DFT results

Compound  Symmetry  System  Method  Remark  Theoretical energy band gap [eV]  experiment
monoclinic InAlAsSb  Pm, #6  -  PBE+D3(BJ)  -  0.00  -
Cd5SnO6  -  sheet  HSE06@PBE  -  1.54  -
Sn3SeTe2  C2/m  +1.6% uniaxial strain along [010]  r²SCAN  -  0.00  -
Ga2AlP3  I-4m2  -  PBE  -  1.67  -
TiWSn4  Fdd2  -  PBEsol  -  0.00  -
β-Si3N4  -  -  HSE06@PBE  -  5.79  Si3N4 (amorphous): band gap = 5.0 eV (approximate value)
monoclinic Cd3S2Se  C2/m, #12  (001) plane strained biaxially by -1.2%  PBE  -  0.16  -
tetragonal AlSiGeNbO8  I-4m2, #119  cell parameters taken from ScSiGeNbO8  WC  -  3.00  -
orthorhombic ZrGe2SiO8  Cmmm, #65  -  r²SCAN  -  2.82  -
orthorhombic GaInAsSb  Pmm2, #25  +6.75% shear deformation between [100] and [010]  vdW-DF-C09  -  0.00  -
rhombohedral Ga2SeS  R3m, #160  -  GW (G0W0 from PBE)  -  2.11  -
trigonal TiS2  P-3m1, #164  (0001) plane strained biaxially by +1.5%  PW91  -  0.00  unstrained TiS2 (C6, P-3m1): optical gap = 0.7 eV (298 K, Ti1+xS2, x near 0)
orthorhombic Ag2Cu2Al  Immm, #71  (100) plane strained biaxially by +1.2%  r²SCAN  -  0.00  -
rhombohedral ScSbSeTe2  R3m, #160  (0001) plane strained biaxially by -1%  PBE+D3(BJ)  -  0.00  -
monoclinic RuNi3SiGe3  Pm, #6  -  r²SCAN  -  0.00  -
hexagonal FeS  P63mc, #186  -  LDA (VWN)  doubtful  0.00  FeS (phase not stated): band gap = 0.1 eV
rhombohedral Mn2P2S3Se3  R3, #146  -  LDA  -  0.83  -
hexagonal PdCo5  P-6m2, #187  (11-20) plane strained biaxially by +2.4%  PBE  -  0.00  -
monoclinic Sc3AlN4  C2/m, #12  (001) plane strained biaxially by -2.4%  GW (G0W0 from PBE)  -  1.16  -
PtSe2  -  ultrathin sheet, uniaxially strained in-plane by +1%, normal to a shortest lattice vector  r²SCAN  -  1.54  -
hexagonal TiS  P63/mmc, #194  under uniaxial strain of +1% in the [0001] direction, other dimensions fixed  optB88-vdW  -  0.00  -
rhombohedral NaPSeTe  R3m, #160  -  PBE  -  0.69  -
rhombohedral InP  R-3m, #166  P = 12 GPa  revPBE+D3(BJ)  -  0.40  InP (sphalerite, F-43m) at ambient pressure: band gap = 1.3 eV
rhombohedral CdSnO3  R32, #155  ε_[1-100] = +0.75%, uniaxial  HSE06@PBE  -  2.03  unstrained CdSnO3 (Pnma): optical gap = 3.0 eV (at an unstated temperature)
cubic ReZn  Pm-3m, #221  -  PW91  -  0.00  -
tetragonal Nb2O5  I4/mmm, #139  -  GW (G0W0 from PBE)  -  2.19  Nb2O5 (phase not stated): band gap = 3.4 eV (approximate)
SrAl2HfO6  P4/mmm  -  PBEsol  -  2.11  -
orthorhombic GeSi7  Amm2, #38  (100) plane strained biaxially by +0.5%  GFN1-xTB (tight binding)  -  0.23  -
orthorhombic GeSi3O8  Pmmm, #47  (001) plane strained biaxially by +2.4%  PBE+D3(BJ)  -  3.35  -
tetragonal SnCdO2  I4mm, #107  -  HSE06@PBE  -  1.24  -
orthorhombic Ga3Al2N2As3  Imm2, #44  -  mBJ  -  0.00  -
trigonal InGaP2  P3m1, #156  +4.5% shear deformation between [11-20] and [1-100]  HSE06@PBE  -  1.24  unstrained Ga0.5In0.5P (alloy, F-43m): band gap = 1.92 eV (298 K, totally disordered alloy, near 1:1 Ga:In)